{"formula": "magnesium indium selenide (MgIn2Se4)", "sg": "P-42m, #111", "xc": "HSE06", "calculated Eg^dir [eV]": 2.057, "hole eff. mass (directional harmonic avg.) [m0]": 0.452}
{"formula": "Ge2S3H2", "sg": "R-3", "case": "at 1.5 GPa", "xc": "HSE06+D3", "calculated Eg^dir [eV]": 3.582}
{"formula": "LuNbSe4", "sg": "C2/c, #15", "case": "+1% (001) biaxial strain, out-of-plane dimension fixed", "xc": "HSE06", "calculated Eg^dir [eV]": 0.753}
{"formula": "C-type lutetium pyrosilicate", "case": "at 3 GPa", "xc": "r2SCAN0", "calculated Eg^dir [eV]": 7.633, "measured": "Lu2Si2O7 (C2/m) at ambient pressure: optical gap 7.15 eV (10 K, exciton peak in synchrotron VUV luminescence excitation)"}